Simulation summary

| Formula | Symmetry | experiment | Theory | Remark | Result |
|---|---|---|---|---|---|
| Ca2Mg2SiGe | Pmc21 | - | PBEsol | - | arithmetic mean of the Voigt and Reuss shear moduli 40.25 GPa; isotropic Young's modulus in the Voigt–Reuss–Hill (VRH) scheme 95.77 GPa; ν_VRH 0.190; longitudinal sound velocity v_l (polycrystalline) 6.103 km/s; polycrystalline transverse sound velocity 3.776 km/s; θ_D^el 439.1 K |
| Ga7N2P4As | R3m | - | PBEsol | - | arithmetic mean of the Voigt and Reuss shear moduli 48.82 GPa; isotropic Young's modulus in the Voigt–Reuss–Hill (VRH) scheme 124.7 GPa; elastic stiffness constant C11 156.1 GPa; elastic stiffness constant C12 62.94 GPa; elastic stiffness constant C13 50.15 GPa; elastic stiffness constant C33 201.1 GPa |
| CdThBr6 | C2/m | - | rVV10 | - | arithmetic mean of the Voigt and Reuss shear moduli 9.64 GPa; isotropic Young's modulus in the Voigt–Reuss–Hill (VRH) scheme 24.94 GPa; ν_VRH 0.294 |
| Cs3KAuCl3 | P4/mmm | - | BEEF-vdW | - | arithmetic mean of the Voigt and Reuss shear moduli 5.92 GPa; isotropic Young's modulus in the Voigt–Reuss–Hill (VRH) scheme 15.09 GPa; highest Γ-point phonon frequency of the simulation cell 110.3 cm⁻¹; alloy formation enthalpy from the Pm-3m parent compounds K4AuCl3 and Cs4AuCl3 20.43 meV atom⁻¹; ν_VRH 0.275; longitudinal sound velocity v_l (polycrystalline) 2.361 km/s |
| MoNiAl2 | P4/mmm | - | SevenNet-l3i5 (machine-learned potential) | doubtful: it relaxed to a cell whose proportions differ from the given one's by over 8% | arithmetic mean of the Voigt and Reuss shear moduli 48.56 GPa; isotropic Young's modulus in the Voigt–Reuss–Hill (VRH) scheme 132.2 GPa; elastic stiffness constant C11 229.1 GPa; elastic stiffness constant C12 117.1 GPa; elastic stiffness constant C13 146.6 GPa; elastic stiffness constant C33 163.8 GPa |
| SnTiSi2O7 | C2 | - | SevenNet-0 (machine-learned potential) | - | arithmetic mean of the Voigt and Reuss shear moduli 57.58 GPa; isotropic Young's modulus in the Voigt–Reuss–Hill (VRH) scheme 150.2 GPa; ν_VRH 0.304; longitudinal sound velocity v_l (polycrystalline) 7.034 km/s; polycrystalline transverse sound velocity 3.731 km/s; θ_D^el 539.0 K |
| Ga2AlBN4 | P-42m | - | PET-OMAD-S (machine-learned potential) | - | arithmetic mean of the Voigt and Reuss shear moduli 137.0 GPa; isotropic Young's modulus in the Voigt–Reuss–Hill (VRH) scheme 340.8 GPa; elastic stiffness constant C11 357.1 GPa; elastic stiffness constant C12 156.7 GPa; elastic stiffness constant C13 160.8 GPa; elastic stiffness constant C33 322.1 GPa |
| In4B2As3Sb3 | P3m1 | - | PET-MAD-S 1.6 (machine-learned potential) | - | arithmetic mean of the Voigt and Reuss shear moduli 18.48 GPa; isotropic Young's modulus in the Voigt–Reuss–Hill (VRH) scheme 49.67 GPa; elastic stiffness constant C11 63.06 GPa; elastic stiffness constant C12 39.80 GPa; elastic stiffness constant C13 41.21 GPa; elastic stiffness constant C33 131.6 GPa |
| theta-aluminum oxide | - | Al2O3 (R-3c): longitudinal speed of sound 10.85 km/s (Voigt-Reuss-Hill average of measured elastic constants); Al2O3 (phase not stated): transverse speed of sound 6.16 km/s; Al2O3 (rhombohedral, R-3c): Young's modulus 400 GPa (ceramic, 293 K); Al2O3 (α (corundum), R-3c): Poisson's ratio 0.22 (293 K); Al2O3 (α, R-3c): shear modulus 152 GPa (99.5% purity commercial ceramic) | r2SCAN | - | arithmetic mean of the Voigt and Reuss shear moduli 115.4 GPa; isotropic Young's modulus in the Voigt–Reuss–Hill (VRH) scheme 292.1 GPa; highest Γ-point phonon frequency of the simulation cell 848.1 cm⁻¹; ν_VRH 0.265; longitudinal sound velocity v_l (polycrystalline) 9.989 km/s; polycrystalline transverse sound velocity 5.646 km/s |
| Y3LuO8 | Cm | - | PBEsol | - | arithmetic mean of the Voigt and Reuss shear moduli 62.39 GPa; isotropic Young's modulus in the Voigt–Reuss–Hill (VRH) scheme 165.6 GPa; highest Γ-point phonon frequency of the simulation cell 896.6 cm⁻¹; alloy formation enthalpy from the C2/m parent compounds YO2 and LuO2 2.210 meV atom⁻¹; ν_VRH 0.327; longitudinal sound velocity v_l (polycrystalline) 6.193 km/s |
| Nb4SiC2Sb | P-6m2 | - | SevenNet-l3i5 (machine-learned potential) | - | arithmetic mean of the Voigt and Reuss shear moduli 61.03 GPa; isotropic Young's modulus in the Voigt–Reuss–Hill (VRH) scheme 163.2 GPa; elastic stiffness constant C11 239.5 GPa; elastic stiffness constant C12 121.4 GPa; elastic stiffness constant C13 134.2 GPa; elastic stiffness constant C33 247.0 GPa |
| KBeP | P-6m2 | - | PET-MAD-S 1.6+D3(BJ) (machine-learned potential) | - | arithmetic mean of the Voigt and Reuss shear moduli 37.01 GPa; isotropic Young's modulus in the Voigt–Reuss–Hill (VRH) scheme 88.90 GPa; elastic stiffness constant C11 143.1 GPa; elastic stiffness constant C12 28.93 GPa; elastic stiffness constant C13 8.83 GPa; elastic stiffness constant C33 85.97 GPa |
| Mg2Si2PAs3 | C2 | - | SevenNet-l3i5 (machine-learned potential) | - | arithmetic mean of the Voigt and Reuss shear moduli 22.86 GPa; isotropic Young's modulus in the Voigt–Reuss–Hill (VRH) scheme 61.20 GPa; ν_VRH 0.339; longitudinal sound velocity v_l (polycrystalline) 5.403 km/s; polycrystalline transverse sound velocity 2.669 km/s; θ_D^el 312.2 K |
| Ge2Bi2S5 | R3m | - | rVV10 | - | arithmetic mean of the Voigt and Reuss shear moduli 14.79 GPa; isotropic Young's modulus in the Voigt–Reuss–Hill (VRH) scheme 39.02 GPa; elastic stiffness constant C11 71.53 GPa; elastic stiffness constant C12 32.64 GPa; elastic stiffness constant C13 22.07 GPa; elastic stiffness constant C33 42.13 GPa |
| VTaAl6 | P4/mmm | - | PBEsol | - | arithmetic mean of the Voigt and Reuss shear moduli 107.6 GPa; isotropic Young's modulus in the Voigt–Reuss–Hill (VRH) scheme 254.2 GPa; elastic stiffness constant C11 250.3 GPa; elastic stiffness constant C12 100.4 GPa; elastic stiffness constant C13 53.44 GPa; elastic stiffness constant C33 281.7 GPa |
| CaLaPtCu | Amm2 | - | SevenNet-0 (machine-learned potential) | - | arithmetic mean of the Voigt and Reuss shear moduli 15.10 GPa; isotropic Young's modulus in the Voigt–Reuss–Hill (VRH) scheme 41.66 GPa; ν_VRH 0.380; longitudinal sound velocity v_l (polycrystalline) 3.216 km/s; polycrystalline transverse sound velocity 1.416 km/s; θ_D^el 164.7 K |